* Ca₂Tl₃Al in Cm, #8: HSE12 calculated band gap 0.00 eV
* Ba4Mn4Sn3Ge in I4mm: HSE06 hybrid DFT (remark: not the ground state) calculated band gap 0.00 eV
* Ti₆Ga₂C in P4/mmm, #123, -1% uniaxial strain along [001]: LDA (VWN) calculated band gap 0.00 eV
* Ta₃Mo₃Al₂C₄ in P3̄m1, #164: r2SCAN meta-GGA calculated band gap 0.00 eV
* NiC2N2Se2 in C2/m: PBEsol+DMFT calculated band gap 2.37 eV
* V₃Co₄Zn in R3̄m, #166, on the lattice of Ti3Co4Zn: DFT (PBEsol) calculated band gap 0.00 eV
* cubic vacancy-ordered double perovskite rubidium hexaiodotellurate(IV), on the lattice of Cs2TeI6: DFT (PBEsol) calculated band gap 1.13 eV; vs measured: unstrained Rb2TeI6 (P4/mnc): optical gap = 1.46 eV (300 K, diffuse reflectance)
* ceria (ceric oxide), +3% shear strain between [001] and [110]: r2SCANh calculated band gap 3.09 eV; vs measured: unstrained CeO2 (Fm-3m): band gap = 3.2 eV (bulk)
* LiZnSBr in P3m1, #156: PBEsol+U calculated band gap 2.57 eV
* selenium disulphide in C2, #5, +1% uniaxial strain along [010]: DD-RSH-CAM calculated band gap 2.59 eV
* InPt2Te3 in P-3m1: r2SCAN meta-GGA calculated band gap 0.00 eV
* Cu₂ZnSiTe₄ in I4̄, #82: DFT (PBEsol) calculated band gap 0.43 eV; vs measured: Cu2ZnSiTe4 (stannite, I-42m): band gap = 1.47 eV (300 K, direct)
* RbMgAsBr5Cl in P1: DFT-LDA calculated band gap 3.06 eV
* Co2FeSi in Fm-3m, +0.75% biaxial strain in the (001) plane: HSE06 hybrid DFT calculated band gap 0.00 eV
* strontium monoxide in P4₂/mnm, #136: GW (G0W0@HSE06) calculated band gap 4.18 eV; vs measured: SrO (rock-salt, Fm-3m): band gap = 5.9 eV
* Cd₅S₃Se₂ in I4̄m2, #119, +2% uniaxial strain along [001], other dimensions held: HSE06 hybrid DFT calculated band gap 1.66 eV
* Mg₃CuZn₂ in P4/mmm, #123: HSE12+SOC calculated band gap 0.00 eV
* K₃HCl₂ in P3̄m1, #164, -0.75% uniaxial strain along [11-20]: M05 calculated band gap 5.60 eV
* HfSn₂S₂Se₄ in P3m1, #156: HISS calculated band gap 1.52 eV
* InGaAl₃P₅ in Imm2, #44, -0.5% biaxial strain in the (001) plane: HSE06 hybrid DFT calculated band gap 2.19 eV
* Al2PSb in P3m1, at 1 GPa: HSE06 hybrid DFT calculated band gap 0.97 eV
* AuAlS₂ in I4̄2d, #122: DD-PBE0 calculated band gap 1.86 eV
* NaPbSb in P4/nmm, #129: r2SCAN+rVV10 calculated band gap 0.00 eV
* Ba₂Ca₄Se₅S in C2, #5: HSE06 hybrid DFT calculated band gap 2.91 eV
* LaAu2ZnSi in I-4m2: HSE06 hybrid DFT calculated band gap 0.00 eV
* FeSi-type RuGe, +2.25% biaxial strain in the (111) plane: B3PW91 (remark: doubtful) calculated band gap 0.96 eV; vs measured: unstrained RuGe (B20 cubic, P213): band gap = 0.15 eV (ceramic, electrical resistivity)
* Hf₂MoSiC₄ in P3m1, #156, +2.25% uniaxial strain along [1-100]: AM05 calculated band gap 0.00 eV
* 1T-palladium diselenide, -1% uniaxial strain along [0001]: HSE06 hybrid DFT calculated band gap 0.00 eV; vs measured: unstrained PdSe2 (Pbca): band gap = 0.4 eV (thermal gap)
* Lu₂OSeF₂ in R3̄m, #166: HSE12+SOC calculated band gap 3.96 eV
* Sc2AlN3 in Immm, +2.4% uniaxial strain along [010]: HSE06 hybrid DFT calculated band gap 1.61 eV
* NbVFe in Imma, #74, +1.2% biaxial strain in the (010) plane: DFT (PBEsol) calculated band gap 0.00 eV
* Al₂WO₆ in P3̄1m, #162, at 5 GPa: DFT (PBEsol) calculated band gap 2.48 eV